Pb$_{3}$C$_{2}$Ge (P2$_{1}$, #4)
functional: DFT-PBE
density: 8.534 g/cm³
mean distance to the nearest neighbour: 2.409 Å
lattice constant a: 3.907 Å
lattice constant b: 6.685 Å
lattice constant c: 10.88 Å
β of the conventional cell: 100.3 °

A15 Nb$_{3}$Pt (Pm-3n, #223), +1% uniaxial strain along [110]
functional: DFT-PBEsol
density: 11.64 g/cm³
mean distance to the nearest neighbour: 2.639 Å
shortest distance from Nb to its first shell of neighbours: 2.560 Å
longest distance from Nb to its first shell of neighbours: 3.165 Å
mean transverse strain: -0.339 %
measured: unstrained Nb3Pt (Pm-3n): density 11.5 g/cm³

FeO (iron monoxide) (Fm-3m, #225), started as I4/mmm
functional: DFT-PBEsol
density: 6.222 g/cm³
mean distance to the nearest neighbour: 2.124 Å
lattice constant a: 4.249 Å
shortest distance from Fe to another atom: 2.124 Å
measured: density 5.88 g/cm³ (wustite), a = 4.3 Å (wustite, NaCl type, Fe-deficient, Fe0.83-0.95O)

Hf4CN3 (Pm-3m)
functional: DFT-PBE
density: 13.43 g/cm³
mean distance to the nearest neighbour: 2.281 Å
lattice constant a: 4.562 Å
mean distance from the Hf site to its 6 nearest neighbours: 2.281 Å

stannite-type copper cobalt germanium sulfide
functional: DFT-PBEsol
remark: not the ground state
density: 4.598 g/cm³
mean distance to the nearest neighbour: 2.228 Å
lattice constant a: 5.193 Å
lattice constant c: 10.36 Å
mean distance from the Co site to its 4 nearest neighbours: 2.209 Å
measured: density 4.3747 g/cm³ (tetragonal, X-ray density), a = 5.296 Å (tetragonal)

Pb$_{3}$Sb (Pmmm, #47)
functional: DFT-PBEsol
density: 10.51 g/cm³
mean distance to the nearest neighbour: 3.441 Å
lattice constant a: 4.837 Å
lattice constant b: 4.896 Å
lattice constant c: 4.959 Å
mean distance from the Pb site to its 6 nearest neighbours: 3.449 Å

Ta3AlC4 (Cmmm)
functional: DFT-PBEsol
density: 12.04 g/cm³
mean distance to the nearest neighbour: 2.187 Å
lattice constant a: 6.215 Å
lattice constant b: 8.820 Å
lattice constant c: 3.109 Å
mean distance from the Al site to its 6 nearest neighbours: 2.175 Å

Ga$_{2}$SbB$_{3}$As$_{6}$ (P3m1, #156)
functional: rev-vdW-DF2
density: 5.810 g/cm³
mean distance to the nearest neighbour: 2.269 Å
lattice constant a: 3.536 Å
lattice constant c: 19.62 Å
mean distance from the Sb site to its 6 nearest neighbours: 2.895 Å

cubic perovskite SrNbO3 (Pm-3m)
functional: DFT-PBEsol
density: 5.874 g/cm³
mean distance to the nearest neighbour: 2.172 Å
lattice constant a: 4.012 Å
mean distance from the Nb site to its 6 nearest neighbours: 2.006 Å
measured: a = 4.02 Å (cubic perovskite)

YScPt$_{2}$Ga$_{10}$ (Pmmm, #47)
functional: DFT (LDA)
density: 8.485 g/cm³
mean distance to the nearest neighbour: 2.614 Å
lattice constant a: 4.250 Å
lattice constant b: 6.615 Å
lattice constant c: 8.502 Å
mean distance from the Pt site to its 8 nearest neighbours: 2.539 Å

MgSn$_{2}$O$_{3}$ (P3m1, #156)
functional: DFT-PBE
density: 4.855 g/cm³
mean distance to the nearest neighbour: 2.133 Å
lattice constant a: 3.355 Å
lattice constant c: 10.87 Å
mean distance from the Sn site to its 4 nearest neighbours: 2.442 Å

W$_{2}$Re$_{2}$S$_{3}$Se$_{5}$ (P3m1, #156)
functional: PBE+D3(BJ)
density: 9.174 g/cm³
mean distance to the nearest neighbour: 2.477 Å
lattice constant a: 3.200 Å
lattice constant c: 25.13 Å
mean distance from the Re site to its 6 nearest neighbours: 2.501 Å

AlBSb$_{2}$ (R3m, #160)
functional: DFT-PBE
density: 4.838 g/cm³
mean distance to the nearest neighbour: 2.405 Å
lattice constant a: 4.047 Å
lattice constant c: 20.42 Å
mean distance from the Sb site to its first shell of neighbours: 2.464 Å

TiMoS4 (P-6m2)
functional: PBE+D3(BJ)
density: 4.246 g/cm³
mean distance to the nearest neighbour: 2.410 Å
lattice constant a: 3.219 Å
lattice constant c: 11.86 Å
mean distance from the Ti site to its 6 nearest neighbours: 2.406 Å

Sn$_{3}$CGe$_{2}$ (Cm, #8)
functional: DFT-PBEsol
density: 5.951 g/cm³
mean distance to the nearest neighbour: 2.380 Å
lattice constant a: 13.56 Å
lattice constant b: 4.033 Å
lattice constant c: 11.60 Å
β of the conventional cell: 115.4 °

PdCo$_{2}$B (Pnma, #62)
functional: DFT-PBEsol
density: 9.660 g/cm³
mean distance to the nearest neighbour: 2.074 Å
lattice constant a: 5.463 Å
lattice constant b: 6.713 Å
lattice constant c: 4.408 Å
mean distance from the Pd site to its 2 nearest neighbours: 2.191 Å